DFT results

We ran GGA-PBE on Ba2MnReSb4 (I-4m2, #119) ([110] axis strained uniaxially by +0.75%) and found that its N(E) within ~0.2 eV of EF is 0.568 states/eV per atom, its spin polarisation of the electronic states near the Fermi level is -4.54 %, its maximum site-projected spin moment is 3.282 μB, its strain-induced change in total energy is 0.399 meV per atom and its tension-positive uniaxial stress is 0.572 GPa.
When SnGeSi (Imm2) is calculated with r²SCAN, the N(E) within ~0.2 eV of EF is 0.041 states/eV per atom.
When K2HgSnCl6 (P4/mmm, #123) is calculated with r²SCAN, the N(E) within ~0.2 eV of EF is 0.068 states/eV per atom.
When PtCoNi2Si4 (Pm) (on the lattice of PtPdNi2Si4) is calculated with GGA-PBEsol, the N(E) within ~0.2 eV of EF is 0.315 states/eV per atom.
When vanadium(III) nitride (P63/mmc, #194) (lattice parameters set to FeN values) is calculated with GGA-PBE, the N(E) within ~0.2 eV of EF is 0.603 states/eV per atom and the Fermi velocity averaged over the Fermi surface is 2.937 10⁵ m/s.
We ran LDA (VWN) on IrCu2 (P-3m1, #164) and found that its N(E) within ~0.2 eV of EF is 0.732 states/eV per atom and its Fermi velocity averaged over the Fermi surface is 4.098 10⁵ m/s.
We ran rVV10 on AlCu (R-3m, #166) (under uniaxial strain of +2.4% in the [0001] direction, other dimensions fixed) and found that its N(E) within ~0.2 eV of EF is 0.310 states/eV per atom, its Fermi velocity averaged over the Fermi surface is 9.682 10⁵ m/s and its strain-induced change in total energy is 5.578 meV per atom.
We ran LDA on PbZnBiCl (P-6m2) (on the lattice of PbZnBiBr) and found that its N(E) within ~0.2 eV of EF is 0.293 states/eV per atom.
When bcc elemental thallium is calculated with GGA-PBE, the N(E) within ~0.2 eV of EF is 0.509 states/eV per atom, the G_Hill is 6.23 GPa, the isotropic Young's modulus in the Voigt–Reuss–Hill (VRH) scheme is 17.34 GPa, the elastic stiffness c11 is 30.69 GPa, the elastic stiffness c12 is 24.51 GPa and the elastic stiffness c44 is 9.93 GPa. In experiments on it, the C11 is 43 GPa (at 523 K, by inelastic neutron scattering), the C12 is 39 GPa (at 523 K, by inelastic neutron scattering) and the C44 is 12 GPa (at 523 K, by inelastic neutron scattering). In experiments on Tl (hcp, P63/mmc), the Young's modulus is 8 GPa. In experiments on Tl (hexagonal, P63/mmc), the shear modulus is 2.8 GPa.
We ran LAK on Zr2Si3C4Ge (P3m1, #156) and found that its N(E) within ~0.2 eV of EF is 0.139 states/eV per atom.
When WTaSi2 (Pmc21) is calculated with r²SCAN, the N(E) within ~0.2 eV of EF is 0.543 states/eV per atom.
When beta-tungsten diphosphide ((100) plane strained biaxially by -1%) is calculated with GGA-PBE, the N(E) within ~0.2 eV of EF is 0.192 states/eV per atom, the strain-induced change in total energy is 3.982 meV per atom and the avg. in-plane stress (+ = tension) is -4.324 GPa.
We ran revTPSS on HfNbC2 (P4/mmm, #123) and found that its N(E) within ~0.2 eV of EF is 0.295 states/eV per atom and its Fermi velocity averaged over the Fermi surface is 7.094 10⁵ m/s.
We ran GGA-PBEsol on CuGaAl (Fmmm, #69) and found that its N(E) within ~0.2 eV of EF is 0.325 states/eV per atom.
When SrAl2Si2 (P-3m1, #164) is calculated with GGA-PBE, the N(E) within ~0.2 eV of EF is 0.136 states/eV per atom.
When AuCuSnBi (P3m1, #156) is calculated with LAK, the N(E) within ~0.2 eV of EF is 0.420 states/eV per atom and the Fermi velocity averaged over the Fermi surface is 8.528 10⁵ m/s.